Simulation summary

GeSc$_2$Te$_4$ [Fmmm] was studied in PBEsol, where its volume equals 27.6 Å³ per atom.
Within PBEsol, ordered W$_{0.5}$Mo$_{0.5}$ [Pmmm] is found to have a volume of 15.5 Å³ per atom.
Within PW91, W$_2$MoO$_9$ [Cmmm] is found to have a volume of 15.4 Å³ per atom.
PbAl$_2$S$_4$ [Cccm] (biaxially strained by +1% in the (001) plane) was studied in PBEsol, where its volume equals 22.8 Å³ per atom.
Within PBEsol, CoAg$_2$Cu [P-6m2] is found to have a volume of 14.0 Å³ per atom.
LaH2F [P6/mmm] (-3% uniaxial strain along [11-20]) was studied in PBEsol, where its volume equals 16.8 Å³ per atom.
WS3 [Imma] (+1% biaxial strain in the (010) plane) was studied in PBEsol, where its volume equals 19.1 Å³ per atom.
Within LDA, HfVN2 [P-6m2] is found to have a volume of 9.7 Å³ per atom.
Within GFN1-xTB (tight binding), NbMoSe$_4$ [P-6m2] (remark: doubtful: it relaxed to a cell whose proportions differ from the given one's by over 8%) is found to have a volume of 18.8 Å³ per atom.
Ru$_2$PtNi [P2/m] was studied in optB88-vdW, where its volume equals 13.7 Å³ per atom.
Within PBE, PtNi$_3$GeSi$_3$ [Pm] (biaxially strained by -1.2% in the (001) plane) is found to have a volume of 13.3 Å³ per atom.
Within PBEsol, ZrNb$_2$N$_3$ [Immm] (biaxially strained by +2% in the (001) plane) is found to have a volume of 11.2 Å³ per atom.
TiTa$_5$C$_6$ [P-3m1] was studied in PET-OMAD-S (machine-learned potential), where its volume equals 10.8 Å³ per atom.
Experimentally, InN (P63mc) has a volume of 15.39 Å³/atom (diffraction). Within PBE, rock-salt InN [Fm-3m] is found to have a volume of 13.0 Å³ per atom.
As measured, SrZrO3 (Pnma) has a volume of 13.79 Å³/atom (diffraction). SrZrO$_3$ (SZO) [Cmcm] was studied in rigid-ion Morse (force field), where its volume equals 14.1 Å³ per atom.
ordered Cd$_{0.8}$Hg$_{0.2}$Te [Imm2] was studied in PBE+D3, where its volume equals 35.0 Å³ per atom.
Ti3Ir3GeSi2 [P-62m] (at 12 GPa) was studied in PBEsol, where its volume equals 13.9 Å³ per atom.
AgNi [P4/mmm] (+2.4% uniaxial strain along [001]) was studied in EAM (force field), where its volume equals 14.6 Å³ per atom.
In the lab, unstrained Ta2O5 (Pmmm) shows a volume of 12.73 Å³/atom (diffraction). Ta$_2$O$_5$ (tantala) [C2/m] (biaxially strained by -1% in the (100) plane) was studied in PET-OMat-S (machine-learned potential), where its volume equals 18.4 Å³ per atom.
Within GFN1-xTB (tight binding), W4S3Se5 [P3m1] (-2% biaxial strain in the (0001) plane) is found to have a volume of 17.4 Å³ per atom.
In experiments on unstrained NaNbS2 (P63/mmc), the volume is 17.81 Å³/atom (diffraction). NaNbS$_2$ [P6$_3$/mmc] (biaxially strained by +1.5% in the (11-20) plane) was studied in PBEsol, where its volume equals 17.9 Å³ per atom.
Within r²SCAN, Ti$_2$WMoC$_4$ [C2/m] (biaxially strained by +3% in the (001) plane) is found to have a volume of 10.7 Å³ per atom.
As measured, CuZn (Pm-3m) at ambient pressure has a volume of 12.77 Å³/atom (diffraction). β-brass (CuZn) [Pm-3m] (at 7.5 GPa) was studied in PBE, where its volume equals 12.3 Å³ per atom.
When TaC (Fm-3m) is measured, the volume is 11.04 Å³/atom (diffraction). WC-type tantalum monocarbide was studied in PBE, where its volume equals 11.6 Å³ per atom.